Calculated properties

formula & symmetry & method & remark & calculated E_g [eV] & experiment \\
\hline
ZnH2C4O4 & C2/c & r²SCAN & - & 3.48 & - \\
Ag16Mg7Ga8GeF56 & C2/m & HSE06 & - & 3.05 & - \\
ordered Mg0.4Cd0.6Se & Cmc2_1 & DD-r2SCANH with spin-orbit coupling & - & 2.81 & - \\
CsTmCdTe3 & Cmcm & HSE06 & 4f levels left out & 2.20 & band gap = 2.01 eV (orthorhombic) \\
Y2ZrO5 & Cmc2_1 & HSE06 & - & 6.16 & - \\
Nb3Sb2Te5 & I-43m & r2SCAN+rVV10 & - & 1.05 & - \\
antiperovskite Ca3SnO & - & r2SCANh & - & 0.49 & - \\
K2Li2SnTe4 & Ibam & HSE06 & - & 1.74 & - \\
Ag2BeGeTe4 & I-4 & r2SCAN+rVV10 & - & 0.57 & - \\
K3AlO3 & C2/m & an optimally tuned hybrid & - & 6.31 & - \\
Sc3Se4 & C2/m & r2SCAN+rVV10 & - & 0.00 & - \\
Ba3CeCr2O9 & P-3m1 & r²SCAN & - & 0.23 & - \\
Sr4Ir3O10 & P2_1/c & r²SCAN & - & 0.00 & - \\
PdIn7V8O32 & P-1 & HSE06 & - & 2.48 & - \\
Mg4Mo3O12 & Pnma & r2SCAN+U & - & 1.24 & - \\
ScVC2 & R-3m & r²SCAN & - & 0.00 & - \\
Ag2CuSbS4 & I-42m & HSE06 & - & 0.95 & - \\
KMg4Al9Si9O36 & P1 & HSE06 & - & 5.82 & - \\
CuCd15Se16 & Im-3m & B3LYP & - & 0.00 & - \\
Ba3Au8 & Immm & r²SCAN & - & 0.00 & - \\
Mg2TeO5 & C2/c & HSE06 & - & 4.40 & - \\
silver(I) sulfide (Ag2S) & P2_12_12_1 & r2SCAN+rVV10 & - & 0.00 & Ag2S (P21/c): band gap = 1.0 eV (diffuse reflectance spectroscopy) \\
InAsTe3 & R3m & HSE06 & - & 0.42 & - \\
Y3GaO6 & Cmc21 & HSE06 & - & 5.48 & band gap = 5.49 eV (powder, UV-visible absorption) \\